DFT results

At the r2SCAN meta-GGA level, Ti₄MoCu₃ (P4mm) shows a softest optical mode frequency at q = 0 (negative if unstable) of 69.41 cm⁻¹.

According to rMS-RPBEl, AuPd₂Sn₂Sb (R3̄m) (in the unit cell of AuIn₂Sn₂Sb) (remark: doubtful) has an electronic DOS in a window of about ±0.2 eV centered on the Fermi energy of 0.535 states/eV per atom.

According to MS-PBEl, TiO₃ (R3̄c) (in the unit cell of IrO₃) has a net magnetization of 0.50 μB per atom.

According to r2SCAN meta-GGA, Rb₂PbBrI₃ (Immm) has an orientationally averaged electronic relative permittivity εr,∞ of 3.731 and a directionally averaged long-wavelength refractive index of 1.932.

At the r2SCAN+D3(BJ)-ATM level, SrBiBS₄ (C2/m) (+2.4% biaxial (100) strain at constant perpendicular cell length) shows a theoretical smallest valence-to-conduction band gap at the same k-point of 2.313 eV.

At the PET-OMAD-S (machine-learned potential) level, Al₂S₂Se (I4₁md) shows an isotropic shear modulus μ (Hill approximation) of 21.03 GPa, a Young's modulus E in the Hill approximation of 50.68 GPa, a C11 of 69.19 GPa, a C12 of 9.74 GPa, a C13 of 13.27 GPa and a C33 of 49.07 GPa.

At the DFT (PBEsol) level, Ga₂S₂Te (I4₁md) ([100] axis strained uniaxially by -3%) shows a total (electronic + ionic) dielectric constant of 9.7.

At the DFT (PBEsol) level, TlNaAg2Se2 (P-3m1) shows a C44 of 14.50 GPa, a Poisson's ratio from the Hill-averaged bulk and shear moduli of 0.324, a polycrystalline P-wave velocity of 2.855 km s⁻¹, an isotropic aggregate VS of 1.457 km s⁻¹ and a ΘD (elastic) of 169.9 K.

According to PET-MAD-S 1.6 (machine-learned potential), Cd₃S₂Se (Imm2) has a softest optical mode frequency at q = 0 (negative if unstable) of 43.03 cm⁻¹, a directionally averaged lattice thermal conductivity κL at room temperature of 7.727 W/(m·K) and an average lattice thermal conductivity of the isotopically pure crystal at room temperature of 7.969 W/(m·K).

At the DFT (PBEsol) level, ordered CdS₀.₂₅Se₀.₅Te₀.₂₅ (C2/m) (remark: without LO-TO splitting) shows a top zone-centre optical mode of 195 cm⁻¹.

According to HSE06 hybrid DFT, Ga₃P₂Sb (I4̄m2) ((001)-plane biaxial strain: +1.6%) has a theoretical band gap of 1.17 eV. In experiments on Ga3P2Sb (alloy, F-43m), the band gap is 1.65 eV (film).

At the HISS+SOC level, Mo₂WRh₅ (Amm2) shows an average volume per atom of 13.9 Å^3/atom.

At the r2SCAN meta-GGA level, Sc₂SiTe (R3̄m) shows a cell length a of 3.992 angstrom, a c-axis length of 20.14 angstrom, a calculated density of 4.402 g cm⁻³, an average nearest-neighbor distance of 2.790 angstrom, a d_min(Te–first shell) of 2.991 angstrom and a d_max from Te to its first coordination shell of 2.991 angstrom.

At the HSE06 hybrid DFT level, ordered In₀.₅Ga₀.₅N (R3m) (at a pressure of 4 GPa) shows a theoretical band gap of 1.36 eV. Measurements on In0.5Ga0.5N (alloy, wurtzite, P63mc) find a band gap of 1.75 eV (film, 295 K, optical absorption).

At the DFT (PBEsol) level, BaTe3 (P-421m) shows a cell length a of 7.872 angstrom, a c-axis length of 4.259 angstrom, a calculated density of 6.545 g cm⁻³ and an average nearest-neighbor distance of 3.072 angstrom. In the lab, it shows a = 7.915, c = 4.43 Å.

At the DFT (PBEsol) level, Sr₂FeO₃ (Immm) shows an average volume per atom of 14.1 Å^3/atom.